First-principles data

Compound, Space group, Case, measured, Method, Remark, Result
orthorhombic CoTe2 (cobalt telluride), No. 58, "(010) surface plane, thickness t = 18.6 Å", -, LDA, doubtful: it includes the strain energy of another functional's geometry, E_surf 0.59 J/m2
VCoSi, -, "(110) film, about 12 Å thick (on the ordered crystal's own axes), with Ga for the outermost Si", -, r²SCAN, -, average DOS within approximately ±0.2 eV of the Fermi level 0.365 states/eV per atom; spin polarization ratio near the Fermi energy 7.44 %; maximum local spin moment 1.734 μB
rutile IrO2, -, -, volume 10.68 Å³/atom (diffraction), GGA-PBEsol, -, average volume per atom 10.5 Å3/atom
Pb4SnSe5, R-3m, "(11-20) surface, 4.3 Å film", -, r²SCAN, -, ionization potential 4.79 eV
monoclinic ordered Sn0.5Si0.5O2, No. 7, "neutral missing tin atom (VSn), 24 atoms per supercell, pure elements as reference", -, r²SCAN, -, formation enthalpy 10.04 eV
TaC (tantalum carbide), -, "thin film exposing the (110) face, around 8 Å in thickness", -, r²SCAN, -, E_vac − EF 4.18 eV
trigonal GaAl2P3 (gallium aluminum phosphide), No. 156, -, -, GGA-PBEsol, -, computed bandgap energy 1.43 eV
WGeSi, Cmcm, "(010) surface, 16.1 Å film", -, GGA-PBE, -, mean nearest-neighbour distance 2.617 angstrom; film thickness measured between the outermost atomic centers 15.32 angstrom; minimum interatomic distance 2.483 angstrom
zinc blende AlAs, -, -, volume 22.67 Å³/atom (diffraction), GGA-PBE, -, average volume per atom 23.5 Å3/atom
monoclinic ordered Sn0.4Si0.6C, No. 8, "neutral silicon-on-tin antisite (SiSn) (site 1 of 2), supercell of 30 atoms", -, GGA-PBE, -, mean outward displacement of first-shell atoms from the defect site -0.214 angstrom; maximum displacement of a host atom from its unrelaxed position 0.228 angstrom
tetragonal Ba2TiTaO6 (barium titanium tantalum oxide), No. 123, -, -, r²SCAN, -, unit cell dimension a 4.052 angstrom; cell length c 8.121 angstrom; density ρ 7.465 g/cm³; mean nearest-neighbour distance 2.173 angstrom; Ti–neighbour distance averaged over the 6 closest atoms 2.036 angstrom
HfNbC2, P3m1, -, -, GGA-PBE, -, average DOS within approximately ±0.4 eV of the Fermi level 0.445 states/eV per atom
orthorhombic Hf3O8 (hafnium oxide), No. 65, -, -, GGA-PBE, -, average volume per atom 14.0 Å3/atom
trigonal AlBNP, No. 156, "(11-20) surface plane, thickness t = 11.1 Å", -, MS2, -, computed minimum direct band gap 1.917 eV
delafossite PdCoO2, R-3m, "(11-20) surface, 8.4 Å film", "PdCoO2 (R-3m): work function 7.8 eV (single crystal, (0001) face, scanning tunnelling microscopy)", GGA-PBEsol, -, E_vac − EF 4.57 eV
PbZnS2, R3m, "(11-20) surface, 7.8 Å film", -, HSE06@PBE, -, electron affinity (EA) 3.23 eV